DFT results

With revPBE, we obtain for Sr₂(VO)₃(SeO₃)₅ [#62] (remark: it relaxed far from the starting structure) a spin moment of vanadium of 0.67 μ_B.
Calculations on Ba₂YCu₄O₈ (Y124) with r2SCAN+D4, Reuss's bound, as under hydrostatic pressure yield a B0 of 115 GPa. In experiments on it, the bulk modulus is 108.4 GPa (powder, synchrotron X-ray diffraction in helium at room temperature).
Calculations on Ga₂Sn₂S₅ [#33] with r2SCAN0 yield an average volume per atom of 24.1 Å^3/atom. In experiments on it, the volume is 23.33 Å³/atom (diffraction).
Calculations on FePS₃ [#12] with revPBE yield a maximum Gamma-point phonon wavenumber with the LO-TO correction of 561 1/cm.
With r2SCAN, we obtain for YCo3B2 [P6/mmm] an average volume per atom of 10.8 Å^3/atom. In the lab, it shows a volume of 11.18 Å³/atom (diffraction).
Calculations on Ta₂NiS₅ [#63] (geometry from r2SCAN plus rVV10 nonlocal correlation) with PBEsol+DMFT at 600 K with a fixed double counting, paramagnetic yield a calculated band-gap energy of 0.00 eV. In experiments on it, the band gap is 0.3 eV (single crystal, 15 K, electronic Raman scattering).
With r2SCANh, we obtain for chalcopyrite CdSnAs2 [I-42d] a calculated band-gap energy of 0.36 eV. Measurements on it find a band gap of 0.26 eV.
Calculations on CaSiN2 [Pbca] with revTPSS yield a cell parameter a of 5.110 Å, a b-axis length of 10.183 Å and a unit cell dimension c of 14.900 Å. Experimentally, CaSiN2 (Pbca) has a = 5.123, b = 10.207, c = 14.823 Å (150 K, X-ray diffraction, on the paper's own axes).
Calculations on Fe2P-type Pt₂Ge [#189] with r2SCAN yield a ΔEf of -0.36 eV per atom.
With HSE06, we obtain for Bi₂ZnB₂O₇ [#32] (based on the r2SCAN crystal structure) a calculated band-gap energy of 3.74 eV. Measurements on Bi2ZnB2O7 (phase not stated) find a band gap of 3.03 eV.
With r2SCANh, we obtain for Ni₂TiIn [#225] a ΔEf of -0.39 eV per atom. Measurements on Ni2TiIn (Fm-3m) find a formation enthalpy of -114 kJ/mol (by high-temperature direct reaction calorimetry).
Calculations on olivine LiNiPO₄ with r2SCAN yield a cell parameter a of 10.007 Å, a b-axis length of 5.843 Å and a unit cell dimension c of 4.668 Å. Experimentally, it has a = 10.02 Å (olivine, orthorhombic Pnma, Pnma setting, on the paper's own axes).
With r2SCAN+rVV10, we obtain for α′-Ga₂S₃ [#9] (remark: the highest of several in any direction) a long-wavelength LO phonon frequency ωLO of 434 1/cm. Experimentally, Ga2S3 (γ, F-43m) has a zone-centre LO phonon of 10.8 THz (298 K, infrared reflectivity).
Calculations on NbRh₃ [#221] with r2SCAN yield a B0 of 274 GPa.
Calculations on Cs₃Bi₂I₆Cl₃ [#164] with r2SCAN-L yield an average volume per atom of 43.4 Å^3/atom.
With r2SCANh, we obtain for monoclinic TlGaSe₂ a ΔEf of -0.72 eV per atom.
With r2SCAN0, we obtain for LuCo₃B₂ [#191] an average volume per atom of 11.1 Å^3/atom. Experimentally, it has a volume of 10.77 Å³/atom (diffraction).
With PBE0, we obtain for KSb₅S₈ [#7] a ΔEf of -0.43 eV per atom.
Calculations on alpha-Mn₃O₄ with LAK, under hydrostatic pressure yield a B0 of 135 GPa. Measurements on Mn3O4 (I41/amd) find a bulk modulus of 137.4 GPa.
With revPBE, we obtain for Ni3Si [Pm-3m] an isotropic shear modulus of 99.5 GPa, an aggregate Young's modulus of 256 GPa, an isotropic Poisson ratio ν of 0.289, an elastic tensor component C11 of 296 GPa, an elastic tensor component C12 of 156 GPa and an elastic tensor component C13 of 156 GPa. Experimentally, it has a Young's modulus of 139.3 GPa.
With BEEF-vdW, we obtain for β-AgI a ΔEf of -0.28 eV per atom. Measurements on it find a formation enthalpy of -61.8 kJ/mol (iodargyrite, 298 K).
Calculations on rock-salt LaP with r2SCAN+D3 yield an average volume per atom of 27.6 Å^3/atom. Experiment gives it a volume of 27.18 Å³/atom (diffraction).
With RPBE, we obtain for GdB6 [Pm-3m] (remark: in its own antiferromagnetic order) a net magnetization of 0.00 Bohr magnetons per atom.
Calculations on C15 LaRh2 [Fd-3m] with HSE06 yield a ΔEf of -0.80 eV per atom.